DFT results

Crystal	Symmetry	Case	Method	Volume [Å³ per atom]	experiment
scandium orthotantalate (ScTaO4)	No. 115	-	r2SCAN meta-GGA	10.6	-
Ag2CuIn	P3m1	-0.75% biaxial strain in the (0001) plane	PET-MAD-S 1.6 (machine-learned potential)	17.3	-
SnGeC2	No. 8	-	r2SCAN meta-GGA	13.9	-
ZrN	P63/mmc	-0.5% biaxial strain in the (11-20) plane	r2SCAN meta-GGA	12.0	unstrained ZrN (Fm-3m): volume 11.99 Å³/atom (diffraction)
B2CS	No. 156	-	rev-vdW-DF2	9.8	-
AuCuSnBi	No. 156	(11-20) biaxial strain, ε = -2%	DFT (PBE)	22.7	-
In2GaP3	P3m1	-	PET-OMat-S (machine-learned potential)	24.6	-
ZnCd3S4	No. 8	ordering with P1 symmetry, 46% of pairs unlike	AM05	23.7	-
Sn3Ge2Si	No. 8	under uniaxial strain of -1.2% in the [100] direction	PET-MAD-S 1.6 (machine-learned potential)	28.1	-
AuAg9In2	No. 65	under uniaxial strain of -1.6% in the [100] direction	PET-MAD-S 1.6 (machine-learned potential)	18.0	-
MgHgS2	R3m	-	PET-OMAD-S (machine-learned potential)	23.8	-
Ag3NbS4	No. 215	-	r2SCAN meta-GGA	27.6	-
GdGa3O6	No. 8	(001) biaxial strain, ε = +3.6%	MACE-MPA-0+D3(BJ) (machine-learned potential)	12.9	-
NbW2MoS8	No. 25	(010) biaxial strain, ε = -1%	GFN1-xTB (tight binding)	16.7	-
Rb2Sn2H5Br	P4/mmm	at 1 GPa	DFT (PBE)	21.4	-
hcp elemental iron	No. 194	-	DFT (PBE)	10.2	Fe (Im-3m): volume 11.84 Å³/atom (diffraction)
Hf3Sn3N8	No. 166	-	DFT (PBEsol)	13.1	-
diiron carbide (Fe2C)	No. 58	(100) biaxial strain, ε = +1.5%	DFT (PBEsol)	9.4	-
MgCdZn2O4	No. 156	(11-20) biaxial strain, ε = +1%	MACE-MPA-0 (machine-learned potential)	13.5	-
α-sodium vanadium trioxide	-	(001) biaxial strain, ε = -1%	PET-MAD-S 1.6 (machine-learned potential)	13.6	unstrained NaVO3 (Cc): volume 13.74 Å³/atom (diffraction)
B2 CuPd	-	(001) biaxial strain, ε = +2%	r2SCAN meta-GGA	13.5	unstrained CuPd (Pm-3m): volume 13.34 Å³/atom (diffraction)
Cd3SiO	No. 221	-	DFT (PBEsol)	18.6	-
WReO6	No. 123	Pmm2 starting configuration	DFT (PBEsol)	13.6	-
Sn7S2Se5	R-3m	-	DFT (PBE)	27.0	-